How well do first-principles methods describe Na4CaP6O18 (C2/c)?

Volume: calculated: r2SCAN 12.68 Å³/atom | measured: 12.81 Å³/atom (293 K, diffraction)